tetragonal TlAuCl4 (space group No. 124); r²SCAN+rVV10; ΔHf -0.73 eV atom⁻¹
tetragonal HgZn2Se2Br2 (space group No. 115); r²SCAN+rVV10; ΔHf -0.71 eV atom⁻¹
ilmenite CdTiO3 (space group No. 148); vdW-DF3-opt2; ΔHf -2.47 eV atom⁻¹; vs experiment: formation enthalpy -1231 kJ/mol (298 K, Barin's thermochemical tables)
Ta2O4(TeO3) (space group C2); r²SCAN+D4; ΔHf -2.47 eV atom⁻¹
tetragonal Li2CuAl (space group No. 129); r²SCAN+rVV10; ΔHf -0.15 eV atom⁻¹
hexagonal Mg3N (space group No. 194); DFT (r2SCAN); ΔHf -0.47 eV atom⁻¹
Tb2(AsO4)(PO4) (space group Pc); DFT (r2SCAN); ΔHf -2.93 eV atom⁻¹
monoclinic LiNbMoO6 (space group No. 7); DFT (r2SCAN); ΔHf -2.45 eV atom⁻¹
orthorhombic Ba2Se3S (space group No. 42); r²SCAN+rVV10; ΔHf -1.63 eV atom⁻¹
tetragonal HoBi2O4I (space group No. 123); DFT (r2SCAN); ΔHf -2.10 eV atom⁻¹
rhombohedral LiLuO2 (space group No. 166); DFT (r2SCAN); ΔHf -3.09 eV atom⁻¹
LaRh3Ga2 (space group P6/mmm); DFT-PBEsol; ΔHf -0.80 eV atom⁻¹
CaMgNb2O6 (space group R3); DFT (r2SCAN); ΔHf -2.88 eV atom⁻¹
hexagonal BaPb2Cl6 (space group No. 189); r²SCAN+rVV10; ΔHf -1.95 eV atom⁻¹
orthorhombic Yb2Ga (space group No. 62); DFT (r2SCAN); ΔHf -0.48 eV atom⁻¹
jeppeite (K2Ti6O13); r²SCAN+rVV10; ΔHf -3.25 eV atom⁻¹
PoTe2O6 (space group P21/c); r²SCAN+D4; ΔHf -1.05 eV atom⁻¹
TiNbIn (space group I4mm); r²SCAN+rVV10; ΔHf -0.11 eV atom⁻¹
V3MoH4 (space group C2/m); DFT (r2SCAN); ΔHf -0.14 eV atom⁻¹
Ag2FeGaS4 (space group I-4); r²SCAN+rVV10; ΔHf -0.49 eV atom⁻¹
orthorhombic Nb2TeSI2 (space group No. 44); r²SCAN+rVV10; ΔHf -0.83 eV atom⁻¹
rhombohedral Zr2ONCl2 (space group No. 160); r²SCAN+rVV10; ΔHf -2.49 eV atom⁻¹
rhombohedral KBiF6 (space group No. 148); DFT (r2SCAN); ΔHf -2.39 eV atom⁻¹
rhombohedral Li3Ga4 (space group No. 160); DFT (r2SCAN); ΔHf -0.35 eV atom⁻¹
Na2NbWO5N (space group Pc); DFT (r2SCAN); ΔHf -2.25 eV atom⁻¹
trigonal AgTeSe (space group No. 164); DFT-PBEsol; ΔHf 0.00 eV atom⁻¹
cubic HgZn3Te4 (space group No. 215); r²SCAN+rVV10; ΔHf -0.43 eV atom⁻¹
orthorhombic CaPb2O3 (space group No. 71); DFT (r2SCAN); ΔHf -1.74 eV atom⁻¹
orthorhombic BaGaSbO (space group No. 31); DFT (r2SCAN); ΔHf -1.66 eV atom⁻¹
monoclinic BiFeO3 (space group No. 9); DFT (r2SCAN); ΔHf -1.48 eV atom⁻¹
orthorhombic ZrBeB (space group No. 74); r²SCAN+rVV10; ΔHf -0.66 eV atom⁻¹
NaIrS2 (space group P-3m1); r²SCAN+rVV10; ΔHf -0.86 eV atom⁻¹